Computed values

Calculations on tetragonal CoNi2Ga3 (P4/mmm) (at 6 GPa) with DFT-HSE06 yield a wavenumber of the lowest-lying optical phonon at the Brillouin zone centre (negative if imaginary) of 113.8 cm^-1.

With WC, we obtain for rhombohedral KTlO2 (R-3m) a calculated energy band gap of 0.9 eV.

Calculations on tetragonal CaLaSe2 (P4/mmm) with MACE-MPA-0 (machine-learned potential) yield an incompressibility of 55 GPa.

Calculations on tetragonal HfTiMoPd (P4mm) with PET-OMat-S (machine-learned potential) yield a G_Hill of 49.63 GPa, a Young's modulus (Voigt–Reuss–Hill average) of 134.4 GPa, a C11 of 224.9 GPa, a C12 of 136.1 GPa, a C13 of 104.8 GPa and a C33 of 240.8 GPa.

Calculations on monoclinic BiBr3 (C2/m) (+1% biaxial strain in the (001) plane) with DFT (LDA) yield a wavenumber of the lowest-lying optical phonon at the Brillouin zone centre (negative if imaginary) of 24.56 cm^-1.

Calculations on hexagonal LaNi3Cu2 (P6/mmm) (-1.2% biaxial strain in the (0001) plane) with r2SCAN+SOC yield an atomic volume of 14 Å³ per atom.

With DFT-PBEsol, we obtain for orthorhombic SnPb3C2Ge2 (Pmm2) (+1.6% biaxial strain in the (001) plane) (remark: without LO-TO splitting) a top zone-centre optical mode of 459 cm^-1.

Calculations on rhombohedral Mg2RuGa3 (R-3m) with DFT-HSE06 yield a C33 of 246.8 GPa, a C44 of 78.75 GPa, a ν_VRH of 0.243, a polycrystalline longitudinal sound velocity of 5.580 km s⁻¹, a speed of sound (shear waves, polycrystal) of 3.251 km s⁻¹ and a Debye temperature derived from elastic moduli of 421.8 K.

With DFT-r2SCAN, we obtain for tetragonal MnIn (P4/mmm) a DOS near EF (about ±0.4 eV) of 0.601 states/eV per atom, a spin polarization P close to the Fermi level of -42.72 %, a maximum zone-centre phonon frequency ω_max of the modelled cell of 209.6 cm^-1 and a maximum site-projected spin moment of 3.975 μB.

Calculations on Nb2C (P-3m1) (-3.6% uniaxial strain along [0001], other dimensions held) with rSCAN yield a DOS near EF (about ±0.2 eV) of 0.432 states/eV per atom, an average electron speed at the Fermi level of 3.383 10⁵ m/s, an E(ε) − E(0) of 27.55 meV per atom and a uniaxial stress (tension positive) of -17.59 GPa.

Calculations on chalcopyrite AgGaSe2 (+2.4% uniaxial strain along [110], other dimensions held) with DD-r2SCANH yield a calculated energy band gap of 1.5 eV. Experimentally, unstrained AgGaSe2 (I-42d) has a band gap of 1.81 eV (298 K, direct).

With DFT-r2SCAN, we obtain for orthorhombic TiCoZn (Cmcm) an atomic volume of 13 Å³ per atom.

With DFT-HSE06, we obtain for tetragonal TiPt6Pd (P4/mmm) (+2% biaxial strain in the (001) plane, other dimensions held) (remark: without LO-TO splitting) a top zone-centre optical mode of 180 cm^-1.

With r2SCAN-L, we obtain for tetragonal ZrSiO4 (I4_1/amd) (-1% biaxial strain in the (110) plane) an atomic volume of 11 Å³ per atom. When unstrained ZrSiO4 (I41/amd) is measured, the volume is 10.90 Å³/atom (diffraction).

Calculations on SrMg4 (Fmmm) with PET-MAD-S 1.6 (machine-learned potential) yield a maximum zone-centre phonon frequency ω_max of the modelled cell of 271.3 cm^-1.

Calculations on orthorhombic ZrGeSiN4 (Imma) with DFT-HSE06 yield a calculated min. direct gap of 1.654 eV.

Calculations on tetragonal V2Sn (I4/mmm) with DFT-HSE06 yield a wavenumber of the lowest-lying optical phonon at the Brillouin zone centre (negative if imaginary) of 181.1 cm^-1.

Calculations on trigonal KScS2 (P-3m1) with DFT-r2SCAN yield a formation enthalpy of -2.0 eV atom⁻¹.

Calculations on MgAgZn4Al6 (C2/m) with DFT-PBEsol yield an atomic volume of 16 Å³ per atom.

Calculations on Na2In2Se3Te (C2) with DFT-PBEsol (remark: without LO-TO splitting) yield a top zone-centre optical mode of 211 cm^-1.

Calculations on InN (+3.6% shear strain between [1-100] and [11-20]) with revM06 yield a calculated energy band gap of 2.2 eV. In the lab, unstrained InN (wurtzite, P63mc) shows a band gap of 0.7 eV (298 K, approximate).

With AM05, we obtain for MoCr2Al (Fm-3m) a wavenumber of the lowest-lying optical phonon at the Brillouin zone centre (negative if imaginary) of 210.5 cm^-1.

With r2SCAN+rVV10, we obtain for Mg4Mn4Si3Ge (I4mm) (+0.5% uniaxial strain along [110]) (remark: not the ground state) an atomic volume of 16 Å³ per atom.

Calculations on monoclinic TaSn3Se8 (P2/m) with rVV10 (remark: without LO-TO splitting) yield a top zone-centre optical mode of 230 cm^-1.